At the PET-MAD-S 1.6+D3(BJ) (machine-learned potential) level, carbon disulphide (P4₂/mnm) (under an applied pressure of 3 GPa) (remark: without LO-TO splitting) shows a highest Γ-point phonon frequency of 1534 cm-1. In experiments on CS2 (Cmce) at ambient pressure, the highest zone-centre phonon is 1530 cm⁻¹ (ATR infrared).